{"formula": "stishovite (silica)", "xc": "DFT-PBEsol", "wavenumber of the lowest-lying optical phonon at the Brillouin zone centre (negative if imaginary) [cm^-1]": 215.9, "average ε∞": 3.485, "static refractive index n(0) averaged over directions": 1.867, "optical anisotropy Δn (ne − no)": 0.047, "expt.": "refractive index = 1.799 (stishovite, at 589 nm, single value), size of the birefringence = 0.027 (stishovite, at 589 nm, uniaxial positive); SiO2 (phase not stated): electronic permittivity = 2.37"}
{"formula": "Hf₂Al", "sg": "P6̄2m", "xc": "DFT (r2SCAN)", "density [g/cm³]": 10.51, "mean NN distance [Å]": 2.959, "cell parameter a [Å]": 5.434, "unit-cell parameter c [Å]": 4.745, "mean bond length between the Hf site and its 12 nearest neighbours [Å]": 3.085, "expt.": "Hf2Al (I4/mcm): density = 10.283 g/cm³ (X-ray)"}
{"formula": "MnSnTaS6", "sg": "P3m1", "xc": "PBEsol+SOC", "calculated VBM–CBM gap [eV]": 0.00}
{"formula": "ditantalum nitride", "sg": "P6₃/mmc", "xc": "hybrid DFT (HSE06)", "atomic volume [Å³ per atom]": 13.3}
{"formula": "AgInRuH₆", "sg": "P312", "xc": "DFT (r2SCAN)", "atomic volume [Å³ per atom]": 10.1}
{"formula": "Zr2Pt2GeSn", "sg": "R3m", "xc": "DFT (LDA)", "remark": "doubtful: it includes the strain energy of another functional's geometry", "heat of formation [eV atom⁻¹]": -1.03}
{"formula": "Al₃PAsSb", "sg": "Cm", "xc": "DFT (r2SCAN)", "density [g/cm³]": 3.541, "mean NN distance [Å]": 2.445, "cell parameter a [Å]": 21.21, "lattice constant b [Å]": 4.084, "unit-cell parameter c [Å]": 7.085, "lattice parameter β (conventional cell) [°]": 109.4}
{"formula": "Sn2SiGe3", "sg": "Imm2", "xc": "hybrid DFT (HSE06)", "heat of formation [eV atom⁻¹]": 0.10}
{"formula": "GaAl₂N₃", "sg": "Immm", "xc": "DSH", "calculated Eg (direct) [eV]": 4.867, "expt.": "GaAl2N3 (alloy, P63mc): band gap = 4.87 eV (film, optical transmittance and reflectance)"}
{"formula": "FeNi₅", "sg": "P6̄m2", "xc": "DFT (LDA)", "heat of formation [eV atom⁻¹]": 0.01}
{"formula": "In₄Al₂AsPSb₄", "sg": "C2", "case": "at 3 GPa", "xc": "DFT (LDA)", "atomic volume [Å³ per atom]": 28.0}
{"formula": "La₂YTl₃Se₆", "sg": "C2/m", "xc": "DFT-PBEsol", "direction-averaged hole mass mh (harmonic mean) [m₀]": 0.288, "isotropic shear modulus μ (Hill approximation) [GPa]": 22.18, "VRH Young's modulus [GPa]": 56.48, "highest Γ-point phonon frequency of the simulation cell [cm^-1]": 169.1, "mixing energy relative to LaTlSe₂ and YTlSe₂ in the R3̄m structure [meV per atom]": 3.954, "Poisson's ratio νH in the Hill approximation": 0.274}
{"formula": "SrPd₂Zn", "sg": "R3̄m", "xc": "hybrid DFT (HSE06)", "heat of formation [eV atom⁻¹]": -0.72}
{"formula": "InGa₃N₄", "sg": "P4̄m2", "case": "uniaxial [100] strain of +2.25%", "xc": "GFN1-xTB (tight binding)", "atomic volume [Å³ per atom]": 14.0}
{"formula": "GaAl₄N₂As₃", "sg": "R3m", "case": "(0001) plane strained biaxially by +0.75%", "xc": "DFT-PBEsol", "atomic volume [Å³ per atom]": 17.6}
{"formula": "AlBN₂", "sg": "R3m", "case": "uniaxial [0001] strain of -1.5%", "xc": "DFT-PBEsol", "remark": "without LO-TO splitting", "highest-frequency Γ mode without LO–TO splitting [cm^-1]": 1178}
{"formula": "HfNb2Mo", "sg": "Cmmm", "xc": "DFT-PBEsol", "DOS near EF (about ±0.4 eV) [states/eV per atom]": 1.159}
{"formula": "rock-salt ZrC", "sg": "Fm-3m", "xc": "LDA+SOC", "DOS near EF (about ±0.2 eV) [states/eV per atom]": 0.152, "avg. Fermi velocity vF [10⁵ m/s]": 5.358}
{"formula": "TiTeHI", "sg": "R3m", "xc": "rVV10", "direction-averaged hole mass mh (harmonic mean) [m₀]": 0.976, "isotropic shear modulus μ (Hill approximation) [GPa]": 19.37, "VRH Young's modulus [GPa]": 49.71, "single-crystal elastic constant C11 [GPa]": 107.6, "single-crystal elastic constant C12 [GPa]": 39.80}
{"formula": "La₃MgN", "sg": "P4/mmm", "xc": "DFT-PBEsol", "resistivity ρ at 300 K [uOhm cm]": 39.3}
{"formula": "HgZn4Te5", "sg": "R3m", "xc": "DFT (LDA)", "heat of formation [eV atom⁻¹]": -0.18}
{"formula": "MoAl₅", "sg": "P6̄2m", "xc": "MACE-MPA-0 (machine-learned potential)", "isotropic shear modulus μ (Hill approximation) [GPa]": 54.69, "VRH Young's modulus [GPa]": 143.6, "single-crystal elastic constant C11 [GPa]": 224.7, "single-crystal elastic constant C12 [GPa]": 88.86, "single-crystal elastic constant C13 [GPa]": 75.73, "single-crystal elastic constant C33 [GPa]": 222.7}
{"formula": "Cs₂K₂Cd₄AsP₃", "sg": "Cm", "xc": "r2SCAN+D3(BJ)-ATM", "electron effective mass m* [m₀]": 0.07}
{"formula": "Ge3Bi2Se2Te4", "sg": "R3m", "xc": "HSE12s", "remark": "doubtful: the gap is so narrow that the bands may be crossed or inverted", "calculated Eg (direct) [eV]": 0.549}
{"formula": "Cd₃HgS₃Se", "sg": "R3m", "xc": "DFT (r2SCAN)", "remark": "without LO-TO splitting", "highest-frequency Γ mode without LO–TO splitting [cm^-1]": 275}
{"formula": "NaAl₂BiO₆", "sg": "R3", "xc": "DFT (LDA)", "electron effective mass m* [m₀]": 0.35}
{"formula": "Ti2Co3NiAl6", "sg": "I4mm", "xc": "DFT-PBEsol", "heat of formation [eV atom⁻¹]": -0.55}
{"formula": "CuAu₇Ag₂", "sg": "C2", "xc": "DFT (r2SCAN)", "atomic volume [Å³ per atom]": 16.9}
{"formula": "Sn₂PbSi", "sg": "I4̄2d", "xc": "DFT-PBEsol", "calculated VBM–CBM gap [eV]": 0.00}
{"formula": "LaRuAs₂", "sg": "R3̄m", "xc": "DFT (r2SCAN)", "atomic volume [Å³ per atom]": 20.3}
{"formula": "CdMg2S2Se", "sg": "Imm2", "xc": "DFT (r2SCAN)", "heat of formation [eV atom⁻¹]": -1.34}
{"formula": "delafossite AgAlO2", "sg": "R-3m", "case": "+1% biaxial strain in the (0001) plane, other dimensions held", "xc": "DD-RSH-CAM", "calculated Eg (direct) [eV]": 5.125}